Q: What does PET-OMAD-S (machine-learned potential) give for Ru1 S2 in Pnnm?
A: The E_form is -0.68 eV atom⁻¹.
In experiments on Ru1 S2 (Pa-3), the formation enthalpy is -206 kJ/mol.

Q: What does GFN1-xTB (tight binding) give for Nb1 S3 Se1 W1 in P3m1?
A: The electronic DOS in a window of about ±0.4 eV centered on the Fermi energy is 0.530 states/eV per atom.

Task: estimate the r2SCAN+rVV10 result for Nb on the Cr site (NbCr) in Cr2 P3 W1 in P-6m2 (site fraction 1/8).
Answer: electronic DOS in a window of about ±0.4 eV centered on the Fermi energy 0.500 states/eV per atom

Task: estimate the DFT (PBEsol) result for the (001) surface of ZrSi2 in Cmcm (5.5 Å film).
Answer: workfunction 4.31 eV
Experiment gives ZrSi2 (Cmcm) a work function of 3.8 eV (298 K).

Q: What does DFT (r2SCAN) give for corundum-type In2O3 in R-3c (remark: doubtful: it includes the strain energy of another functional's geometry)?
A: The E_form is -1.82 eV atom⁻¹.
Measurements on it find a formation enthalpy of -925.92 kJ/mol (α, 298 K).

Task: estimate the DFT (PBEsol) result for a (110) slab of Cd1 Hf1 in P4/nmm (8.6 Å thick film).
Answer: electronic DOS in a window of about ±0.2 eV centered on the Fermi energy 0.792 states/eV per atom

Task: estimate the WC result for a neutral Te-on-Zn antisite in ZnTe in I-4m2 (under -1% of biaxial strain in the (001) plane, 32-atom cell).
Answer: calculated widest DOS gap near the Fermi level E_F 0.686 eV and calculated E_gap (HOMO-LUMO) 0.686 eV
When undoped ZnTe (cubic, F-43m) is measured, the band gap is 2.26 eV (300 K).

Task: estimate the DFT (PBEsol) result for As2 C1 Ca3 V1 in P-6m2.
Answer: a 3.685 Å and lattice parameter c 12.87 Å

Task: estimate the DFT (PBEsol) result for a (110) slab of cubic AlN in F-43m (9.3 Å thick film).
Answer: calculated VBM–CBM gap 2.63 eV
In the lab, bulk AlN (zincblende, F-43m) shows a band gap of 5.34 eV.

Task: estimate the DFT (PBEsol) result for a neutral Si vacancy (9-fold site) in LaMg4Si3 in P4/mmm (32-atom cell, from the pure elements).
Answer: energy of formation 1.57 eV

Q: What does DFT (PBEsol) give for neutral Hg on the Mg site (HgMg) in ordered Hg0.5Mg0.5S in P3m1 (36-atom host supercell, chemical potentials taken from the elemental phases) (remark: doubtful: it includes the strain energy of another functional's geometry)?
A: The energy of formation is 2.42 eV.

Q: What does HSE06@PBE give for a neutral O vacancy defect (VO) in a sheet of Ca1 H2 O2 (supercell size: 35 atoms) (remark: doubtful)?
A: The ionization potential is 5.44 eV.

Task: estimate the DFT-LDA result for a (11-20) slab of C1 Ge4 Si3 in P3m1 (3.7 Å thick film).
Answer: CBM depth below vacuum 4.34 eV

Q: What does DFT (PBEsol) give for a (11-20) slab of C2 Hf1 Si1 in P3m1 (6.7 Å thick film)?
A: The specific surface energy is 1.63 J m-2.

Task: estimate the SCAN result for a two-dimensional crystal of ordered W0.5Mo0.5Te2 in C2/m (layer count 2).
Answer: CBM depth below vacuum 3.76 eV

Q: What does DFT (PBEsol) give for a (100) slab of Au1 K1 S1 in Cmcm (9.4 Å thick film)?
A: The specific surface energy is 0.21 J m-2.

Q: What does AM05+U give for Mo1 O8 V3 in Cm?
A: The maximum spin magnetic moment on a single atom is 1.572 μB.

Q: What does DFT (PBE) give for a neutral B interstitial defect (B_i) in Si1 Te1 Zr1 in P4/nmm (supercell size: 24 atoms)?
A: The calculated E_gap (HOMO-LUMO) is 0.000 eV.

Task: estimate the optB88-vdW result for As on the Se site (AsSe) in ordered GaSe0.5S0.5 in P-6m2 (site fraction 1/8) (remark: doubtful: the moment doesn't fit the electron count, so bands are partly filled on this k-mesh).
Answer: total spin magnetic moment of the cell 0.555 μB and maximum spin magnetic moment on a single atom 0.101 μB

Q: What does optB88-vdW give for the (010) surface of HfTiO4 in Pc (5.3 Å film)?
A: The ionization potential is 8.31 eV.

Q: What does DFT (PBEsol) give for Cd1 Mg8 O10 Zn1 in C2/m?
A: The mean bond length at the Zn site for 6-fold coordination is 2.148 Å and the mean bond length at the Cd site for 6-fold coordination is 2.259 Å.

Task: estimate the DFT-LDA result for a (11-20) slab of ordered Na0.75Li0.25S in P-6m2 (8.6 Å thick film) (remark: doubtful: it includes the strain energy of another functional's geometry).
Answer: specific surface energy 0.48 J m-2

Q: What does optB88-vdW give for Ag1 Al3 in Pm-3m?
A: The average volume per atom is 17.3 A^3/atom.

Q: What does PBE0 give for a neutral In vacancy defect (VIn) (site 1 of 3) in Al2 Ga1 In3 P6 in P3m1 (supercell size: 36 atoms)?
A: The calculated E_gap (HOMO-LUMO) is 0.000 eV and the maximum spin magnetic moment on a single atom is 0.101 μB.